Computed values

## Hf3Ta2Nb2N7 (hafnium tantalum niobium nitride) (space group R3m, #160)
LDA results
computed band gap Eg: 0.00 eV

## AlGa2N3 (space group P3m1)
r2SCAN results
computed band gap Eg: 2.61 eV
measured: AlGa2N3 (alloy, P63mc): band gap 4.09 eV (film, photoluminescence peak)

## orthorhombic magnesium germanium nitride
PBEsol results
computed band gap Eg: 2.76 eV
measured: MgGeN2 (Pna21): band gap 4.28 eV (film, optical transmittance)

## intermetallic TiTa3Co8 (space group P3m1, #156), uniaxial strain ε = -1.5% along [0001]
PBE results
computed band gap Eg: 0.00 eV

## ordered Sn0.5Ge0.1Si0.4 (space group Imm2, #44)
HSE06 results
computed band gap Eg: 0.96 eV

## lithium manganese(III) oxide (space group P-1, #2)
r2SCAN results
computed band gap Eg: 1.64 eV

## B5N2P3 (space group Imm2, #44), ε_biax = +3% in the (010) plane, all other strains zero
PBE results
computed band gap Eg: 0.79 eV

## ordered GeSe0.5Te0.5, 2D slab
HSE06@PBE results
computed band gap Eg: 0.97 eV

## Y2AlN3 (yttrium aluminum nitride) (space group C2/m, #12), lattice parameters set to Sc2AlN3 values
mBJ results
computed band gap Eg: 0.91 eV

## Nb3VO8 (niobium vanadium oxide) (space group Cmmm, #65), uniaxial strain ε = -3% along [010]
HSE06 results
remark: not the ground state
computed band gap Eg: 0.00 eV

## intermetallic CaHfCd6 (space group P4/mmm, #123)
PBEsol results
computed band gap Eg: 0.00 eV

## RuW2NbO8 (ruthenium tungsten niobium oxide) (space group Cmmm, #65)
PBE results
computed band gap Eg: 0.00 eV